Computed values

When 2H-CuAlO2 (P63/mmc) (-3.6% biaxial strain in the (11-20) plane, other dimensions held) is calculated with M11-L, the calculated direct band gap is 3.189 eV.
We ran BLYP on InCu3O2 (R-3m) (at 5 GPa) and found that its average DOS within approximately ±0.2 eV of the Fermi level is 0.093 states/eV per atom.
We ran GGA-PBEsol on Ba2AgO4 (#139) (remark: doubtful: the average over energy may be far from the value at the Fermi level itself, and can even change the other way) and found that its average DOS within approximately ±0.2 eV of the Fermi level is 0.193 states/eV per atom.
When Bi2CrInO6 (R3) is calculated with HSE06, the cell volume per atom is 13.2 Å3/atom.
We ran rVV10 on Fr4ZnP2 (#166) and found that its lowest Γ-point phonon frequency excluding acoustic modes (imaginary reported as negative) is 27.57 cm^-1.
We ran SOGGA on RbMgAuSe2 (#67) (remark: without LO-TO splitting) and found that its maximum zone-center phonon frequency (no LO-TO splitting) is 331 cm^-1.
We ran rev-vdW-DF2 on Sr2CaGaN3 (#123) (sheared by +5.4% between the [110] and [001] axes) (remark: without LO-TO splitting) and found that its maximum zone-center phonon frequency (no LO-TO splitting) is 780 cm^-1.
We ran r²SCAN on HgZn5Se6 (#21) and found that its D_calc is 5.835 g/cm³, its avg. NN distance rNN is 2.473 Å, its lattice parameter a is 5.749 Å, its lattice constant b is 17.24 Å, its unit-cell edge length c is 5.749 Å and its average nearest-neighbor distance at the 4-coordinate Se site is 2.491 Å.
We ran GGA-PBEsol on Li2AgCl3 (Immm) and found that its direction-averaged hole mass mh (harmonic mean) is 1.215 mₑ.
When IrRuPt2O8 (#71) is calculated with r²SCAN (remark: doubtful: the cells may be in different spin or electronic states, so their differences needn't come from the stated change), the average DOS within approximately ±0.4 eV of the Fermi level is 0.272 states/eV per atom and the highest zone-center phonon frequency of the computed cell is 770.8 cm^-1.
We ran PET-OMat-S (machine-learned potential) on ZnSb2 (#98) (constrained to the CdSb2 lattice) (remark: without LO-TO splitting) and found that its maximum zone-center phonon frequency (no LO-TO splitting) is 154 cm^-1.
When Ga2Al2PAs3 (#42) (biaxially strained by -1.5% in the (001) plane) is calculated with GGA-PBEsol, the static εr is 12.8.
We ran mBEEF on ordered Mg0.5Cd0.5O (#166) (biaxially strained by +2% in the (0001) plane) and found that its cell volume per atom is 11.6 Å3/atom.
When Ta2WTi3 (#38) (constrained to the Ta2WMo3 lattice) is calculated with vdW-DF3-opt2, the average DOS within approximately ±0.2 eV of the Fermi level is 1.432 states/eV per atom.
When Mg2Hg2SeS3 (Pm) is calculated with r²SCAN, the cell volume per atom is 25.1 Å3/atom.
We ran r²SCAN on ordered Hf0.5Zr0.5N (#194) (remark: doubtful) and found that its ρab (phonon-limited, 300 K) is 58.86 uOhm cm, its phonon-induced electrical resistivity in the c direction at 300 K is 22.75 uOhm cm, its λ is 0.109 and its electronic MFP λe (T = 300 K) is 23.58 nm.
When Pd3FeAg2 (P4/mmm) is calculated with GGA-PBEsol (remark: doubtful: it relaxed to a cell whose proportions differ from the given one's by over 8%), the cell volume per atom is 14.8 Å3/atom.
When KLaTe2 (R-3m) is calculated with rev-vdW-DF2, the formation energy per atom is -1.50 eV/atom.
We ran r²SCAN50 on rock-salt ZnO (Fm-3m) (+0.5% uniaxial strain along [001]) and found that its calculated direct band gap is 7.822 eV, its energy relative to the unstrained structure is 0.135 meV atom⁻¹ and its uniaxial stress σ (positive in tension) is 0.919 GPa. When unstrained ZnO (P63mc) is measured, the band gap is 3.24 eV (powder, diffuse reflectance).
We ran SevenNet-0 (machine-learned potential) on NaAgPtCl6 (#149) and found that its lowest Γ-point phonon frequency excluding acoustic modes (imaginary reported as negative) is 38.35 cm^-1.
When CaTi2Ir2 (#139) is calculated with WC, the average DOS within approximately ±0.2 eV of the Fermi level is 0.834 states/eV per atom.
When BaRh2Cu (#166) is calculated with HSE06, the average DOS within approximately ±0.2 eV of the Fermi level is 0.384 states/eV per atom and the average Fermi velocity is 4.436 10⁵ m/s.
We ran LDA on D019 WCo3 and found that its total magnetic moment per atom is 0.14 μB/atom.
We ran HSE06 on NiW3B4 (#8) (sheared by +5.4% between the [100] and [010] axes) and found that its calculated energy band gap is 0.00 eV.